We ran r2SCAN+rVV10 on wurtzite CdSe (space group P63mc) and found that its volume per atom is 28.4 Å3/atom. Experiment gives CdSe (P63mc) a volume of 28.05 Å³/atom (diffraction). When Ba3P4S16Tb2 (space group Pbcn, #60) is calculated with BLYP, the volume per atom is 28.0 Å3/atom. In the lab, it shows a volume of 24.74 Å³/atom (293 K, diffraction). When CdCl2-type nickelous chloride (space group R-3m, #166) is calculated with r2SCAN+D4, the volume per atom is 19.9 Å3/atom. Measurements on NiCl2 (R-3m) find a volume of 20.31 Å³/atom (diffraction). We ran vdW-DF-cx on SSeZr (space group P3m1, #156) and found that its volume per atom is 23.4 Å3/atom. When zinc antimonate (ZnSb2O6) (space group P4_2/mnm, #136) is calculated with rev-vdW-DF2, the volume per atom is 11.6 Å3/atom. Experiment gives ZnSb2O6 (P42/mnm) a volume of 11.19 Å³/atom (diffraction). When NaCl-type thorium nitride is calculated with HSE06+D3, the volume per atom is 16.5 Å3/atom. Experimentally, it has a volume of 17.01 Å³/atom (diffraction). We ran PBE on defect chalcopyrite zinc selenogallate and found that its volume per atom is 25.1 Å3/atom. When γ-caesium lead triiodide is calculated with MS2, the volume per atom is 48.2 Å3/atom. As measured, it has a volume of 44.39 Å³/atom (293 K, diffraction). When FeSi-type GaPd is calculated with r2SCAN0, the volume per atom is 14.5 Å3/atom. Experiment gives it a volume of 14.68 Å³/atom (295 K, diffraction). When K2Sn2S5 (space group C2/c) is calculated with r2SCAN+rVV10, the volume per atom is 26.1 Å3/atom. We ran vdW-DF3-opt2 on iron(III) oxychloride (FeOCl) (space group Pmmn, #59) and found that its volume per atom is 15.9 Å3/atom. Measurements on it find a volume of 16.47 Å³/atom (diffraction). We ran BLYP on thallium arsenic selenide (Tl3AsSe3) (space group R3m, #160) (remark: it relaxed far from the starting structure) and found that its volume per atom is 40.6 Å3/atom. In experiments on it, the volume is 28.50 Å³/atom (diffraction). When Eu3In2P4 (space group Pnnm, #58) is calculated with r2SCAN+rVV10, the volume per atom is 24.8 Å3/atom. Experimentally, Eu3In2P4 (Pnnm) has a volume of 25.59 Å³/atom (90 K, diffraction). We ran AM05 on D03 Fe3Ga and found that its volume per atom is 11.3 Å3/atom. In the lab, Fe3Ga (Pm-3m) shows a volume of 12.45 Å³/atom (diffraction). When KAg2SbS4 (space group I-42m) is calculated with optB86b-vdW, the volume per atom is 24.9 Å3/atom. Experiment gives it a volume of 25.01 Å³/atom (diffraction). When EuGeS4Zn (space group Fddd, #70) is calculated with revPBE, the volume per atom is 24.2 Å3/atom. As measured, it has a volume of 23.04 Å³/atom (296 K, diffraction). When BiErO9W2 (space group Pnma, #62) is calculated with LAK, the volume per atom is 13.9 Å3/atom. Experimentally, it has a volume of 13.79 Å³/atom (293 K, diffraction). We ran rVV10 on dibarium titanate (Ba2TiO4) (space group P2_1/c, #14) and found that its volume per atom is 18.1 Å3/atom. As measured, Ba2TiO4 (P21/c) has a volume of 17.61 Å³/atom (diffraction). When S3TaTl (space group Pnma, #62) is calculated with PBE0, the volume per atom is 24.1 Å3/atom. Experimentally, S3TaTl (Pnma) has a volume of 22.97 Å³/atom (diffraction). We ran PBE on tetragonal Mn2Sb (space group P4/nmm) and found that its volume per atom is 16.6 Å3/atom. Measurements on it find a volume of 18.17 Å³/atom (diffraction). When MnP-type PdGe (space group Pnma) is calculated with PBE, the volume per atom is 16.6 Å3/atom. Experimentally, it has a volume of 15.75 Å³/atom (diffraction). We ran revPBE on wulfenite (PbMoO4) (space group I41/a) and found that its volume per atom is 16.2 Å3/atom. Measurements on it find a volume of 14.90 Å³/atom (diffraction). When smithsonite (zinc(II) carbonate) is calculated with revPBE+D3, the volume per atom is 9.7 Å3/atom. Measurements on it find a volume of 9.39 Å³/atom (diffraction). We ran rev-vdW-DF2 on L21 CuRh2Sn and found that its volume per atom is 14.7 Å3/atom. In experiments on it, the volume is 14.51 Å³/atom (diffraction).